First-principles data

When HfO2 (monoclinic, P21/c) is measured, the smallest direct gap is 5.61 eV (powder, 300 K, diffuse reflectance). Calculations on cubic HfO2 (Fm-3m) with hybrid DFT (HSE06) yield a computed Eg^dir of 5.394 eV.
Measurements on unstrained ZnSnO3 (R3c) find a band gap of 3.4 eV. Calculations on LiNbO3-type ZnSnO3 (R3c) (+2.25% [0001] uniaxial strain) with MN15-L yield a computed Eg^dir of 2.050 eV.
In experiments on CuI (F-43m) at ambient pressure, the band gap is 3.1 eV (approximate value). Calculations on marshite (CuI) (at a pressure of 2 GPa) with DFT (LDA) yield a computed Eg^dir of 1.364 eV.
Experiment gives Mg2SiO4 (forsterite, Pnma) at ambient pressure a band gap of 8.7 eV (300 K, normal-incidence specular reflectance). Calculations on Mg2SiO4 (Cmc21) (at a pressure of 5 GPa) with BLYP yield a computed Eg^dir of 4.804 eV.
With B1WC, we obtain for InGa3P3As (Amm2) a computed Eg^dir of 1.786 eV.
Calculations on AgTlTe (Pnma) with M06-SX yield a computed Eg^dir of 1.274 eV.
Measurements on SrCu2O2 (I41/amd) find a band gap of 3.2 eV (p-type). Calculations on SrCu2O2 (I41/amd) ((001) plane strained biaxially by +0.5%) with hybrid DFT (HSE06) yield a computed Eg^dir of 3.246 eV.
With DD-RSH-CAM, we obtain for Ba2SnO4 (Pbam) a computed Eg^dir of 5.281 eV.
Calculations on In3Ga2As5 (R3m) (+3% biaxial strain in the (0001) plane) with B1WC (remark: doubtful) yield a computed Eg^dir of 0.535 eV.
With HISS+SOC, we obtain for B6P2AsSb3 (P3m1) a computed Eg^dir of 1.805 eV and a directional harmonic mean hole mass ⟨1/mh*⟩⁻¹ of 0.283 mₑ.
With hybrid DFT (HSE06), we obtain for Y2AlInBr8 (P-1) a computed Eg^dir of 2.482 eV.
With hybrid DFT (HSE06), we obtain for CaYNO (P4/mmm) a computed Eg^dir of 1.759 eV.
As measured, unstrained SiO2 (P42/mnm) has an optical gap of 8.75 eV (single crystal, 290 K, optical absorption threshold). With hybrid DFT (HSE06), we obtain for beta-cristobalite SiO2 (I-42d) (strained +1.2% in shear between [110] and [001]) a computed Eg^dir of 7.705 eV.
With hybrid DFT (HSE06), we obtain for InAlSb2 (P3m1) a computed Eg^dir of 1.057 eV.
Calculations on TiP2O6F2 (P-3m1) ((0001) plane strained biaxially by -1.5%) with TASK yield a computed Eg^dir of 3.509 eV.
With DFT (LDA), we obtain for SiGe (R-3m) ((0001) plane strained biaxially by -1.5%) a computed Eg^dir of 0.511 eV.
Calculations on AgTlSe (Pnma) ((010) plane strained biaxially by -1.6%) with hybrid DFT (HSE06) yield a computed Eg^dir of 1.178 eV, a total energy per atom referenced to zero strain of 1.833 meV/atom and an average in-plane normal stress (+ tensile, − compressive) of -0.752 GPa.
With DD-PBE0, we obtain for Na2Hf2O5 (C2/m) a computed Eg^dir of 6.639 eV.
Calculations on InAu2AsSe4 (P1) with DFT (r2SCAN) yield a computed Eg^dir of 1.619 eV.
When ZnI2 (I41/acd) is measured, the band gap is 4.75 eV. Calculations on ZnI2 (P-3m1) with LDA (VWN) yield a computed Eg^dir of 2.187 eV.
Calculations on BaInGeH (P3m1) with hybrid DFT (HSE06) yield a computed Eg^dir of 0.820 eV.
With rVV10, we obtain for HRhO2 (Pmn21) a computed Eg^dir of 0.441 eV.
Experiment gives unstrained BeTe (F-43m) a smallest direct gap of 4.1 eV (298 K). Calculations on B3 BeTe (biaxially strained by +2.4% in the (110) plane, cell otherwise fixed) with HSE12s yield a computed Eg^dir of 4.119 eV.
In the lab, unstrained WO3 (P21/c) shows a smallest direct gap of 3.5 eV (direct optical gap, photoelectrochemical). With HISS+SOC, we obtain for ReO3-type WO3 (strained +4.5% in shear between [001] and [110]) a computed Eg^dir of 3.146 eV, a total energy per atom referenced to zero strain of 7.054 meV/atom and a τ of 3.776 GPa.